Simulation summary

Calculations on Fr2MoAgI6 [Fm-3m] with PBEsol+SOC yield a largest atomic spin magnetic moment of 2.504 μB and a largest absolute orbital contribution to an atom's magnetic moment of 0.007 μB. Calculations on NiAlF6 [No. 12] (on the lattice of PtAlF6) with r2SCAN meta-GGA yield a largest atomic spin magnetic moment of 0.970 μB. Calculations on NaMoTl2F6 [Fm-3m] (-1% biaxial strain in the (111) plane) with HSE06 hybrid DFT yield a largest atomic spin magnetic moment of 1.985 μB, a strain-induced change in total energy of 0.648 meV/atom and an average in-plane stress (tensile positive) of -0.641 GPa. Calculations on CsKFeGeTe4 [No. 23] with PBE0-1/3 yield a largest atomic spin magnetic moment of 3.660 μB. Calculations on gadolinium oxide fluoride [No. 129] with B3LYP yield a largest atomic spin magnetic moment of 6.843 μB. Calculations on Ba2MnTeO6 [No. 225] (+1.5% biaxial strain in the (001) plane) with TM (remark: not the ground state) yield a largest atomic spin magnetic moment of 4.447 μB. Experiment gives unstrained Ba2MnTeO6 (Fm-3m) an ordered moment of 4.34 μB (for Mn, 2.1 K, neutron powder diffraction). Calculations on BaVF6 [No. 166] with TASK yield a largest atomic spin magnetic moment of 1.032 μB. With HSE06 hybrid DFT, we obtain for AgCuF6 [No. 149] (+1.2% shear strain between [11-20] and [1-100]) a largest atomic spin magnetic moment of 1.250 μB, a strain-induced change in total energy of 0.169 meV/atom and a shear stress component of 0.391 GPa. With MN15, we obtain for MnC2N2S2 [No. 2] a largest atomic spin magnetic moment of 4.495 μB. Experiment gives MnC2N2S2 (C2/m) an ordered moment of 4.02 μB (for Mn, at 1.5 K, by neutron diffraction, on a powder). Calculations on BaErB2O6 [R-3] with r2SCAN meta-GGA yield a largest atomic spin magnetic moment of 3.265 μB. With r2SCAN+rVV10, we obtain for Li2ReCl6 [No. 148] a largest atomic spin magnetic moment of 2.070 μB. With PBEsol+SOC, we obtain for MnPtO4 [No. 2] a largest atomic spin magnetic moment of 2.798 μB and a largest absolute orbital contribution to an atom's magnetic moment of 0.015 μB.